{"compound": "orthorhombic ZnCuPt2", "space_group": "Cmmm, orthorhombic", "method": "PBEsol", "ΔHf [eV/atom]": -0.4}
{"compound": "1T-HfSe2", "space_group": "P-3m1", "experiment": "band gap = 1.1 eV", "method": "GW (G0W0@PBEsol)", "theoretical band-gap energy [eV]": 1.2}